Simulation summary

HfSSe (C2/m, monoclinic), external pressure of 6 GPa | rev-vdW-DF2 | volume per atom: 21.1 Å3/atom
alpha-MgCl$_{2}$ (R$\bar{3}$m, rhombohedral) | PET-OMAD-S+D3(BJ) (machine-learned potential) | volume per atom: 21.0 Å3/atom [experiment: volume = 21.88 Å³/atom (diffraction)]
Fe$_{4}$N (Pm$\bar{3}$m, cubic) | PBEsol | volume per atom: 10.1 Å3/atom [experiment: Fe4N (P-43m): volume = 10.89 Å³/atom (diffraction)]
B$_{6}$N$_{5}$As (Cm, monoclinic) | GFN1-xTB (tight binding) | volume per atom: 10.8 Å3/atom
2H-AlN | PBE | volume per atom: 10.7 Å3/atom [experiment: volume = 10.43 Å³/atom (diffraction)]
ordered In$_{0.5}$Ga$_{0.5}$As (P3m1, trigonal), under biaxial strain of +1.5% in the (11$\bar{2}$0) plane | PBEsol | volume per atom: 26.0 Å3/atom
CoPd (Pm$\bar{3}$m, cubic) | r2SCAN | volume per atom: 13.8 Å3/atom
Mo3ReS8 (Pmm2, no. 25) | r2SCAN+D3(BJ) | volume per atom: 17.8 Å3/atom